orthorhombic RhCo5Mo2 (Amm2, orthorhombic)
functional: DFT-PBEsol
magnetic moment per atom: 0.20 μ_B/atom

rhombohedral Al3GaSc3N7 (R3m, rhombohedral), uniaxial [1-100] strain of -1%
functional: PET-MAD-S 1.6 (machine-learned potential)
cell volume per atom: 9.7 A^3/atom

tetragonal NiHgC4N4S4 (I-4, tetragonal)
functional: DFT-PBEsol
cell volume per atom: 21.4 A^3/atom

Al7Sb5As2 (R3m), -1% biaxial strain in the (0001) plane
functional: DFT-r2SCAN
cell volume per atom: 27.2 A^3/atom

orthorhombic LaCN2F (Cmcm, orthorhombic)
functional: DFT-r2SCAN
Debye temperature from elastic wave velocities: 411.0 K

orthorhombic CdPb3S4 (Imma, orthorhombic)
functional: DFT-r2SCAN
reciprocal of the direction-averaged inverse hole effective mass: 0.259 m₀
total energy with respect to the P4/mmm-ordered phase: -12.71 meV per atom

orthorhombic CdCu2GeTe4 (Ama2, orthorhombic)
functional: SevenNet-l3i5 (machine-learned potential)
remark: without LO-TO splitting
highest optical phonon frequency at Γ: 211 cm^-1

ZrTi2MoN4 (R3m), -0.5% biaxial strain in the (0001) plane
functional: DFT-r2SCAN
cell volume per atom: 10.2 A^3/atom

monoclinic HgKTe (C2/m, monoclinic)
functional: MACE-MPA-0 (machine-learned potential)
isotropic shear modulus μ (Hill approximation): 6.48 GPa
VRH Young's modulus: 17.18 GPa
Poisson's ratio (Hill): 0.325
longitudinal wave speed cL in a polycrystal: 2.131 km s⁻¹
polycrystalline transverse sound velocity: 1.085 km s⁻¹
Debye temperature from elastic wave velocities: 108.7 K

tetragonal Mo3NbTa2 (I4/mmm, tetragonal), under biaxial strain of -2.25% in the (001) plane, other dimensions fixed
functional: MACE-MPA-0 (machine-learned potential)
energy difference ΔE with respect to the unstrained lattice: 36.37 meV per atom
average in-plane stress (σxx + σyy)/2 (tensile > 0): -16.12 GPa

tetragonal GaBAs2 (P-4m2, tetragonal)
functional: DFT-PBEsol
incompressibility: 97 GPa

cubic InSrPbSbO6 (F-43m, cubic)
functional: DFT-r2SCAN
E_form: -1.98 eV/atom

orthorhombic Pb3In2Mg3 (Immm, orthorhombic)
functional: DFT-PBEsol
cell volume per atom: 25.4 A^3/atom

monoclinic Ni3Pt4CoSi4 (Pm, monoclinic), +1.5% equibiaxial strain in (001)
functional: DFT-r2SCAN
mean density of states in a window of roughly ±0.4 eV centred on EF: 0.310 states/eV per atom
energy difference ΔE with respect to the unstrained lattice: 4.949 meV per atom
average in-plane stress (σxx + σyy)/2 (tensile > 0): 4.160 GPa

orthorhombic Cs4F3Br (Pmmm, orthorhombic)
functional: vdW-DF-cx
effective mass of electrons: 0.41 m₀

rhombohedral ZnGeN2 (R3m, rhombohedral)
functional: PET-MAD-S 1.6 (machine-learned potential)
cell volume per atom: 11.5 A^3/atom
lab value: ZnGeN2 (Pna21): volume = 11.40 Å³/atom (diffraction)

trigonal MnLiRb2H6 (P-3m1, trigonal)
functional: CAM-B3LYP
magnetic moment per atom: 0.20 μ_B/atom

tetragonal Cd3Fe4Ge (P4/mmm, tetragonal), lattice parameters set to Fe4Al3Ge values
functional: DFT (LDA)
mean density of states in a window of roughly ±0.2 eV centred on EF: 0.872 states/eV per atom
spin polarisation near the Fermi level: -54.99 %
largest local magnetic moment (spin contribution): 1.645 μB

tetragonal PaAsTe (P4/nmm, tetragonal)
functional: DFT (LDA)
computed electronic band gap: 0.00 eV

Cu2ZnSnS4 (P-42c)
functional: SOGGA11-X
computed smallest direct gap: 3.236 eV

trigonal Pb2Sn4STe5 (P3m1, trigonal), uniaxial [11-20] strain of +3%
functional: mBEEF
cell volume per atom: 32.4 A^3/atom

orthorhombic AlIr2Ca2 (Immm, orthorhombic), uniaxial [001] strain of +1.5%
functional: WC
mean density of states in a window of roughly ±0.2 eV centred on EF: 0.479 states/eV per atom

monoclinic Se2S (P2_1, monoclinic), at a pressure of 4 GPa
functional: r2SCAN+D3(BJ)
longest Se–X distance (X = first-shell neighbor): 2.394 Å
volumetric strain: -16.03 %

monoclinic Al3InBN5 (Cm, monoclinic)
functional: DFT-r2SCAN
cell volume per atom: 10.3 A^3/atom